Computed values

Crystal; Space group; Case; Theory; Remark; Result; measured
ZnSi2PN5; No. 4; -; r2SCAN; -; mean atomic volume 10.6 Å³ per atom; -
SnTa2O6; No. 160; -; r2SCAN; -; "crystallographic density D_x 7.80 g/cm3; energy relative to the most stable decomposition products 24 meV per atom; atomization energy per atom 6.74 eV atom⁻¹"; -
YZn10Al2; No. 69; -; r2SCAN; -; mean atomic volume 15.5 Å³ per atom; -
Cu4Au7Ge; No. 123; -; r2SCAN; -; "signed spin polarisation of the current (majority +, minority −) 0.00 %; minimum plasma energy ħω_p over all directions 6.56 eV; maximum directional plasma frequency ω_p,max 6.92 eV; ρλ product 10.7 10⁻¹⁶ Ω m²; best-axis ρλ product 10.3 10⁻¹⁶ Ω m²; ρλ figure of merit along the least favorable axis 11.6 10⁻¹⁶ Ω m²"; -
Ni3InGa2; No. 191; -; r2SCAN; -; ρ(300 K) 8.9 μΩ cm; -
LiScNiSi; No. 216; -; Meep, on r2SCAN with the gap of HSE06; -; "extinction ratio of the wire grid at 365 nm 39.3 dB; wire-grid transmittance T at λ = 365 nm 62 %"; -
Hg8Mo3O13; No. 13; -; r2SCAN+rVV10; -; low-frequency dielectric constant 15.8; -
diarsenic trisulfide (As2S3); No. 173; -; r2SCAN+rVV10; -; E_f -0.15 eV atom⁻¹; As2S3 (orpiment, P21/c): formation enthalpy = -91.6 kJ/mol (298.15 K)
CuCr2P2N5; Cmc21; -; r2SCAN+rVV10; -; "maximum atomic magnetic moment μ_max 2.61 μB; volume magnetization μ_0M 0.00 T; energy gain of the FM state over the most stable alternative spin configuration -130 meV per magnetic atom"; -
ordered Mg0.25Zn0.75Te; No. 121; -; HSE06; -; theoretical lowest direct bandgap 2.45 eV; Mg0.25Zn0.75Te (alloy, F-43m): band gap = 2.4 eV (UV-vis-NIR transmittance)
Be2PH; Pmc21; -; r2SCAN+rVV10; -; "crystallographic density D_x 1.87 g/cm3; energy relative to the most stable decomposition products 19 meV per atom; atomization energy per atom 3.64 eV atom⁻¹"; -
GaAl4Sb5; I-4; -; r2SCAN; -; E_f -0.26 eV atom⁻¹; -
WSb2O6; No. 31; -; HSE06; -; theoretical lowest direct bandgap 3.55 eV; WSb2O6 (P-1): band gap = 2.38 eV (nanostructure, UV-vis absorption edge of a suspension)
ScNb3O6; No. 182; start: r²SCAN; GW (G₀W₀@r2SCAN); -; theoretical band gap 2.04 eV; -
KLa3Se4; No. 166; -; r2SCAN+rVV10; -; magnetic moment per atom 0.00 Bohr magnetons per atom; -
(1 1 0) D03 Fe3Co surface; -; -; r2SCAN; -; work function Φ 4.88 eV; -
Ta9Fe21Al10; No. 83; -; r2SCAN; -; "shear modulus 157 GPa; Young's modulus 385 GPa"; -
WC-type ruthenium monoboride; -; -; r2SCAN, for the best-conducting or the mean polarisation; above a zero of ε1 at 1.61 eV that is too damped to count; lowest plasmon energy (best-conducting or mean polarization) 13.57 eV; -
Bi2FeGaO6; No. 1; -; r2SCAN+U, with HSE06's ε∞; -; "highest longitudinal piezoelectric g constant 164.7 mV m/N; highest piezoelectric coupling k² for thickness-longitudinal vibration 25.2 %; largest squared coupling factor of the thickness-shear mode 37.9 %; max. harvester FoM e31,f²/ε 26.8 GPa"; -
InO; I4/mmm; -; phonons at Γ and the response to a field (r2SCAN); -; "static dielectric constant ε_s (AMSET input) 10.2; effective POP energy 63 meV"; -
Ba2CdTe4; No. 7; -; r2SCAN+rVV10; -; "shear modulus 18 GPa; Young's modulus 45 GPa"; -
ScMnFe4; F-43m; -; r2SCAN; -; E_f -0.01 eV atom⁻¹; -
PbGeTe2; No. 160; -; r2SCAN+rVV10; without LO-TO splitting; highest-frequency Γ mode without LO–TO splitting 146 cm-1; -
Fe2VSe3; P21/m; (10-1) surface; r2SCAN+rVV10; -; γ_surf 0.17 J/m²; -